Calculated properties

DFT (LDA) run on AgYTe2 in P-3m1 finished: formation energy = -0.91 eV/atom
DFT-PBEsol run on ordered Sn0.0625Ge0.75Si0.1875 in P3m1 finished: formation energy = 0.04 eV/atom
MACE-MPA-0 (machine-learned potential) run on GaBaLiSb2 in I-4m2 finished: formation energy = -0.65 eV/atom
MS0 run on Sn2TeSe4S2 in C2 (remark: doubtful: it includes the strain energy of another functional's geometry) finished: formation energy = -0.22 eV/atom
DFT (LDA) run on CoCuSn2 in P-3m1 finished: formation energy = -0.11 eV/atom
r²SCAN+SOC run on TaWInC in P-6m2 finished: formation energy = -0.14 eV/atom
DFT-r2SCAN run on Al2ZnNiIr2Nb3 in Amm2 finished: formation energy = -0.56 eV/atom
DFT-HSE06 run on HfPdSi in P-6m2 finished: formation energy = -0.93 eV/atom
OFR2 run on Na2YBiO4 in P2/m finished: formation energy = -2.12 eV/atom
DFT-PBEsol run on In2CdSc3La3Mg3 in Imm2 finished: formation energy = -0.26 eV/atom
optB88-vdW run on YAg5Sb in P4/mmm (remark: doubtful: it includes the strain energy of another functional's geometry) finished: formation energy = 0.05 eV/atom
DFT-PBEsol run on CdPb6S7 in I4/mmm finished: formation energy = -0.55 eV/atom
DFT (LDA) run on AuAl in Pm-3m finished: formation energy = -0.30 eV/atom; vs experiment: AuAl (phase not stated): formation enthalpy = -77.4 kJ/mol (assumed ordered)
AM05 run on V6IrAl in Pm-3 finished: formation energy = -0.35 eV/atom
DFT-PBEsol run on Ba3Br2Cl4 in Amm2 finished: formation energy = -2.53 eV/atom
DFT-HSE06 run on ScHgRbF6 in P312 (remark: doubtful: it includes the strain energy of another functional's geometry) finished: formation energy = -3.01 eV/atom
DFT-HSE06 run on Ti4CuAg in P4/mmm finished: formation energy = -0.08 eV/atom
DFT-r2SCAN run on Cu4Al in Cmmm finished: formation energy = 0.12 eV/atom
DFT-PBEsol run on CaSr2Sb2 in Cmc21 finished: formation energy = -1.02 eV/atom
PET-OMat-S (machine-learned potential) run on Ag2BeGeSe4 in I-42m finished: formation energy = -0.30 eV/atom
optB88-vdW run on TiHf2S3Se3 in P3m1 finished: formation energy = -1.56 eV/atom
SevenNet-0 (machine-learned potential) run on SrSi4O9 in P-6c2 finished: formation energy = -2.86 eV/atom
RPA@PBEsol run on Al2NiFe in P4/mmm (remark: doubtful: it includes the strain energy of another functional's geometry) finished: formation energy = -0.45 eV/atom; vs experiment: AlFe0.5Ni0.5 (alloy, Pm-3m): formation enthalpy = -89 kJ/mol (high-temperature direct synthesis calorimetry)
LAK run on NbAuF6 in Fm-3m finished: formation energy = -2.72 eV/atom